Calculated properties

At the PBE+D2 level, ScAlN2 (P4/mmm) (-0.8% biaxial strain in the (100) plane) shows a mean atomic volume of 10 Å3/atom.

According to DFT (PBE), Li4TiS3O (#36) has a theoretical density of 2.058 g/cm3, an average nearest-neighbor distance ⟨d_NN⟩ of 2.095 angstrom, a cell length a of 9.665 angstrom, a lattice constant b of 8.840 angstrom, a cell length c of 7.095 angstrom and a mean distance between the Ti site and its first-shell neighbors of 1.825 angstrom.

According to PET-OMat-S (machine-learned potential), Mn2Fe2PdNi3 (#99) (uniaxial strain ε = +1.5% along [001]) has an elastic strain energy of 0.857 meV/atom and a uniaxial stress σ (positive in tension) of 1.459 GPa.

According to DFT (PBE), SnF2 (#225) has a mean atomic volume of 17 Å3/atom. In the lab, SnF2 (P212121) shows a volume of 18.11 Å³/atom (diffraction).

According to mBJ, Y3Si6N11 (#100) (uniaxial strain ε = -2% along [001]) has an orientationally averaged effective hole mass (harmonic average) of 1.764 m_0.

At the DFT-LDA level, ReSSe (#164) shows a mean atomic volume of 18 Å3/atom.

At the PBE+D3(BJ) level, HfVS4 (#164) ((0001) biaxial strain, ε = -1%) shows a N(E) within ~0.4 eV of E_F of 0.388 states/eV per atom, a near-E_F spin polarization of 62.16 %, a largest atomic spin magnetic moment of 1.076 μB, an elastic strain energy of 2.131 meV/atom and a mean in-plane stress σ_∥ (positive = tensile) of -1.728 GPa.

According to DFT (PBEsol), LaO (#225) (using the NdO cell parameters) has a N(E) within ~0.2 eV of E_F of 0.476 states/eV per atom and a mean Fermi speed of 7.279 10⁵ m/s.

At the vdW-DF-C09 level, NiFe2 (#225) (remark: without LO-TO splitting) shows an ω_max(Γ) of 234 cm⁻¹.

At the DFT (PBE) level, hexagonal close-packed Ni (ferromagnetic (0001) sheets with alternating magnetization) (remark: doubtful: it includes the strain energy of another functional's geometry) shows a total energy relative to the FM-initialised calculation of 57.89 meV per Ni atom.

At the DFT (PBE) level, MoSSe (#187) (shear strain of +2.25% between the [1-100] and [0001] directions) shows a calculated E_g^dir of 0.776 eV.

According to DFT (PBEsol), ScInN2 (R-3m) (-1.5% uniaxial strain along [0001]) has a cell length a of 3.259 angstrom, a cell length c of 15.32 angstrom, a theoretical density of 6.640 g/cm3, an average nearest-neighbor distance ⟨d_NN⟩ of 2.255 angstrom, a d_min(Sc–first shell) of 2.236 angstrom and a distance from scandium to the furthest atom in its first coordination sphere of 2.236 angstrom.